Calculated properties

Task: estimate the r2SCAN+U result for monoclinic Rh2Mo3O12 (space group C2/c, no. 15).
Answer: cell volume per atom 16.8 A^3/atom

Task: estimate the r2SCAN result for monoclinic Hf2ZrTa2Fe2Os5Ir3Al5(011) surface (space group C2, no. 5) (spin-restricted) (remark: may be polar).
Answer: γ_surf 3.06 J m⁻²

Q: What does PBEsol give for tetragonal Mg3Rh4Pd2Ga2Sb (space group I4/mmm, no. 139)?
A: The formation enthalpy is -0.57 eV/atom.

Task: estimate the r2SCAN result for VPd7Al12 (space group P3m1) (no spin).
Answer: crystal density 5.81 g/cm³, E_coh 4.47 eV/atom and total density of states (TDOS) at EF 0.422 per eV per atom

Q: What does r2SCAN+rVV10 give for trigonal Ra5Sb4Te3 (space group P-3m1, no. 164)?
A: The specific surface energy of the easiest face in its most favourable termination is 0.43 J m⁻².

Task: estimate the HSE06+D3 result for tetragonal Cd2TeSe (space group P-4m2, no. 115).
Answer: formation enthalpy -0.57 eV/atom

Task: estimate the r2SCAN result for the (11-20) surface of Ac2Ti3O9 (space group P-3m1).
Answer: γ_surf 1.16 J m⁻²

Task: estimate the r2SCAN result for orthorhombic CuAl2PN4 (space group Pmc21, no. 26).
Answer: formation enthalpy -1.00 eV/atom

Q: What does r2SCAN+rVV10 give for monoclinic Lu5Bi3S12 (space group C2, no. 5)?
A: The crystal density is 6.22 g/cm³, the decomposition energy ΔEd (compound minus competing phases) is 37 meV/atom and the E_coh is 4.97 eV/atom.

In experiments on LaN (Fm-3m), the volume is 18.62 Å³/atom (diffraction).
Task: estimate the r2SCAN result for rock-salt LaN (spin-restricted).
Answer: cell volume per atom 18.7 A^3/atom

Task: estimate the r2SCAN result for tetragonal MnNi2Pt3 (space group P4/mmm, no. 123) (remark: the magnetic order is undecided).
Answer: maximum on-site magnetic moment 3.94 Bohr magnetons, spontaneous magnetization 0.18 T, magnitude of the spin polarization at the Fermi level 17 % and ferromagnetic stabilization energy relative to the lowest competing magnetic order -1 meV per magnetic atom

Task: estimate the r2SCAN+D4 result for triclinic V2W2MoO14 (space group P1, no. 1).
Answer: cell volume per atom 13.7 A^3/atom